First-principles data

MoW3Se8, sheet, biaxially strained in plane by +1%; HSE06@PBE; calculated smallest direct gap: 1.840 eV
PdHg2Zn (space group Pmm2), biaxially strained by +3% in the (001) plane; PET-OMat-S (machine-learned potential); energy relative to the unstrained cell: 5.413 meV/atom; mean in-plane stress, positive in tension: 1.472 GPa
ScGe2SbTe5 (space group P3m1), biaxially strained by +1.5% in the (0001) plane; rev-vdW-DF2; calculated band gap: 0.39 eV
RbLiTa2O6 (space group Fm-3m), on the lattice of CsLiTa2O6; LDA; calculated smallest direct gap: 2.017 eV
MgCoF4 (space group Cmmm); revTPSS (remark: doubtful: it includes the strain energy of another functional's geometry); formation energy: -2.65 eV per atom
calcite-type GaBO3 (space group R-3c), +3% biaxial strain in the (10-10) plane; r²SCAN (remark: doubtful); hole mass (harmonic mean over directions): 1.585 m_e
NbMoTe4 (space group P-6m2), +1.2% biaxial strain in the (0001) plane; rev-vdW-DF2; density of states within about 0.2 eV of the Fermi level: 0.543 states/eV per atom; energy relative to the unstrained cell: 2.784 meV/atom; mean in-plane stress, positive in tension: 1.599 GPa
Cr2F5 (space group C2/c); WC (remark: doubtful: it includes the strain energy of another functional's geometry); formation energy: -2.39 eV per atom
NbV2MoS6 (space group R3); optB86b-vdW; magnetic moment: 0.07 μB per atom
LaLuO2S (space group P3m1), (0001) in-plane biaxial strain of +1.5%, no out-of-plane cell relaxation; GGA-PBE; mean distance to the nearest neighbour: 2.251 Å; longest distance from O to its first shell of neighbours: 2.384 Å
KLaTi2O6 (space group I-42m), (001) in-plane biaxial strain of +1.6%, no out-of-plane cell relaxation; GGA-PBE; energy relative to the unstrained cell: 6.846 meV/atom; mean in-plane stress, positive in tension: 5.808 GPa
Ge2PBr, sheet; HSEsol; calculated band gap: 1.63 eV
TaRuP2 (space group Pmm2), in the TaNbP2 lattice; GGA-PBEsol (remark: doubtful); mean Fermi velocity: 3.289 10⁵ m/s
CuPt-ordered InGaSb2; revPBE+D3(BJ) (remark: doubtful: it includes the strain energy of another functional's geometry); formation energy: -0.02 eV per atom
Bi2Sc2SeTe5, sheet; GGA-PBEsol; electron effective mass: 0.17 electron masses
Mn2Ir4HgGe (space group R-3m), biaxially strained by -1.5% in the (0001) plane; GGA-PBEsol; magnetic moment: 1.01 μB per atom
HfSTe, sheet, biaxially strained in plane by -0.5%; GGA-PBE (remark: without LO-TO splitting); highest zone-center phonon: 286 cm⁻¹
YGa3N4 (space group Pc), on the lattice of InGa3N4; GGA-PBE; mean distance to the nearest neighbour: 1.969 Å; mean distance from the Y site to its 4 nearest neighbours: 2.205 Å
Hf2ZrCN (space group R3m), biaxially strained by -1.5% in the (0001) plane; SCAN; density of states within about 0.2 eV of the Fermi level: 0.682 states/eV per atom; energy relative to the unstrained cell: 8.147 meV/atom; mean in-plane stress, positive in tension: -5.990 GPa
Pb2NbSnO6 (space group P4mm); MACE-MPA-0 (machine-learned potential) (remark: doubtful: it relaxed to a cell whose proportions differ from the given one's by over 8%; without LO-TO splitting); highest zone-center phonon: 839 cm⁻¹
Cs3NbAl2B3 (space group P-62m); GGA-PBE; density of states within about 0.2 eV of the Fermi level: 1.020 states/eV per atom
MoSeS (space group P-3m1), +0.8% biaxial strain in the (0001) plane; r2SCAN+D3(BJ); calculated band gap: 0.49 eV; vs measured: MoSeS (P3m1): optical gap 1.78 eV (film, 1 layer, 0 K, photoluminescence of the neutral exciton)
SnSi4C5 (space group R3m); SevenNet-l3i5 (machine-learned potential); formation energy: 0.05 eV per atom
SnCd2Se2Te (space group P-3m1); GGA-PBEsol; calculated band gap: 0.00 eV
ScInTiSiO7 (space group P1); GGA-PBEsol; calculated band gap: 3.44 eV
SiGe5N8 (space group Pm), +1.5% shear strain between [010] and [001]; vdW-DF-cx; electron effective mass: 0.30 electron masses
K2WO4 (space group C2/m); PET-OMAD-S (machine-learned potential); volume: 18.2 Å³ per atom; vs measured: volume 18.36 Å³/atom (diffraction)
Hf2SnSiO8 (space group I-4m2), biaxially strained by -4.5% in the (110) plane; r²SCAN; volume: 11.4 Å³ per atom
Fe3CoB4 (space group Pm); WC; volume: 7.8 Å³ per atom
CaLaSn2O6 (space group R32); GGA-PBE; volume: 14.3 Å³ per atom
AuInSn2 (space group P-3m1); PET-OMat-S (machine-learned potential); lowest optical phonon at the zone centre (negative if imaginary): 38.57 cm⁻¹
InAlSb2 (space group P3m1); r²SCAN (remark: without LO-TO splitting); highest zone-center phonon: 309 cm⁻¹